Calculated properties

PBE gives GaAs a modulus of elasticity in shear (isotropic) of 40.7 GPa, a Young's modulus of a randomly oriented polycrystal of 99.9 GPa, a polycrystalline Poisson's ratio ν of 0.227, an elastic stiffness c11 of 99.5 GPa, an elastic stiffness c12 of 41.8 GPa and an elastic stiffness c13 of 41.8 GPa. As measured, GaAs (F-43m) has a shear modulus of 48.8 GPa (zincblende, isotropic polycrystal average), a Young's modulus of 124 GPa, a Poisson's ratio of 0.24, a C11 of 119 GPa (300 K) and a C12 of 53.2 GPa (zincblende, single crystal, pure).

vdW-DF2 predicts that WCl<sub>4</sub> (C2/m, no. 12) has a formation energy per atom of -1.1 eV per atom. When it is measured, the formation enthalpy is -106 kcal/mol (298 K).

r2SCAN gives Ca3Al2Si3O12 (Ia-3d) a formation energy per atom of -3.3 eV per atom. In the lab, Ca3Al2Si3O12 (Ia-3d) shows a formation enthalpy of -6643.4 kJ/mol, or -3.4427 eV/atom (298 K).

RPBE gives RbCu<sub>2</sub>VS<sub>4</sub> (Ama2, no. 40) a unit-cell edge length a of 7.752 Å, a b-axis length of 19.430 Å and a lattice parameter c of 5.517 Å. Experimentally, RbCu2VS4 (Ama2) has a = 7.382, b = 18.187, c = 5.413 Å (293 K, diffraction, on the paper's own axes).